First-principles data

tetragonal YLiO2 by HSE06 (remark: without LO-TO splitting) => highest Γ-point phonon frequency 518 cm^-1
Ta-Mo compound Ta3Mo5 (P-4m2, no. 115) by HISS => calculated band-gap energy 0.00 eV
cesium tetrachlorozincate (I4/mmm, no. 139) by HLE16 => electron band mass 0.70 m0
gadolinium rubidium oxide (GdRbO2) (R-3m, no. 166) by PBEsol => volume 19.9 Å^3/atom; vs measured: volume 17.79 Å³/atom (diffraction)
Co-Pt-Ni compound Co4PtNi (P6/mmm, no. 191), at 6 GPa by r2SCAN => volume change -2.596 %
rubidium beryllium fluoride (RbBe2F5) (C2, no. 5), +3% shear strain between [010] and [100] by PBEsol0 => calculated band-gap energy 10.29 eV
TaRuSb (F-43m) by PBEsol+DMFT => long-time d-shell moment in the paramagnet (maximum over sites) 0.066 Bohr magnetons, largest instantaneous d-shell magnetic moment 1.439 Bohr magnetons
Sr2SiF8 (C2/m, no. 12) by SCAN+rVV10 => E_form -3.93 eV per atom
LiAgCdSiSe3Te (P1) by r2SCAN => electron band mass 0.18 m0
Mn4CP (I422), on the lattice of Mn4BC by r2SCAN => magnetization M 0.62 Bohr magnetons per atom
Mg-Ru-Al compound MgRuAl (Pmmm, no. 47) by HISS => volume 18.1 Å^3/atom
Hf-Rh-Ag-Au compound Hf8Rh2AgAu (I4/mmm, no. 139) by r2SCAN => volume 19.5 Å^3/atom
strontium lead phosphide (SrPbP) (P4/nmm, no. 129), at 4.5 GPa by PBEsol => minimum optical phonon frequency ω_min at the Γ point (imaginary modes negative) 39.40 cm^-1
Co4Ca2B4ON (Cmmm, no. 65), +2.4% uniaxial strain along [100], other dimensions held by TASK => density of states within about 0.4 eV of the Fermi energy 0.487 states/eV per atom
MnBaKCsBr6 (P3m1, no. 156) by rSCAN => maximum local spin moment 4.550 Bohr magnetons
lanthanum copper nitride (LaCuN) (P42/mmc, no. 131) by rSCAN (remark: doubtful: it includes the strain energy of another functional's geometry) => E_form -0.75 eV per atom
MoRu4Al3 (P4/mmm) by HSE06 => density of states within about 0.2 eV of the Fermi energy 0.228 states/eV per atom, Voigt–Reuss–Hill shear modulus 135.3 GPa, Hill Young's modulus E_H 344.8 GPa, C11 441.1 GPa, C12 167.3 GPa, C13 154.0 GPa
Au2GeS3 (Cmc21, no. 36) by LDA => electron band mass 0.46 m0
Sn5S2SeTe2 (C2/m, no. 12) by MACE-MPA-0 (machine-learned potential) => E_form -0.35 eV per atom
ordered BaGa0.5Al0.5 (R3m, no. 160), +3% biaxial strain in the (0001) plane by r2SCAN (remark: doubtful) => average electron speed at the Fermi level 2.522 10⁵ m/s
ordered In0.25Ga0.75As (Pmm2, no. 25), -0.5% biaxial strain in the (010) plane by AM05 => volume 24.4 Å^3/atom
sodium lithium tin oxide (Na2Li2SnO4) (C2/m, no. 12), +1.5% uniaxial strain along [100] by r2SCAN => strain-induced change in total energy 0.929 meV/atom, uniaxial stress σ (positive in tension) 1.692 GPa
BaSrCaFeO5 (Imm2), at 2 GPa by PET-OMat-S (machine-learned potential) => volume 14.4 Å^3/atom
Nb-Au compound Nb3Au (P4/mmm, no. 123) by r2SCAN (remark: without LO-TO splitting) => highest Γ-point phonon frequency 240 cm^-1
Ba-Hg compound BaHg2 (Imma, no. 74) by MN15-L => density of states within about 0.2 eV of the Fermi energy 0.634 states/eV per atom
ScGaAlN3 (P3m1), -1% uniaxial strain along [1-100] by OFR2 => volume 9.6 Å^3/atom
Ti-Ag compound TiAg (P4/mmm, no. 123) by SG4 => density of states within about 0.4 eV of the Fermi energy 1.203 states/eV per atom, highest zone-center phonon frequency of the computed cell 265.6 cm^-1
lead tin telluride (Pb5SnTe6) (C2/m, no. 12) by GFN1-xTB (tight binding) => volume 29.2 Å^3/atom
Mo-Cu-Al compound MoCu2Al (P4mm, no. 99) by MACE-MPA-0 (machine-learned potential) => B_0 169 GPa
Au2SiSb (R3m) by PBEsol => Debye temperature (elastic) 135.6 K
Sc-Co-In compound Sc2CoIn (P4/mmm, no. 123) by HSE06 => density of states within about 0.2 eV of the Fermi energy 0.368 states/eV per atom, spin polarization near the Fermi level -6.91 %, maximum local spin moment 1.821 Bohr magnetons
Fr5HBr4 (I4/m, no. 87) by mBEEF (remark: doubtful) => direction-averaged hole mass m_h (harmonic mean) 3.402 m0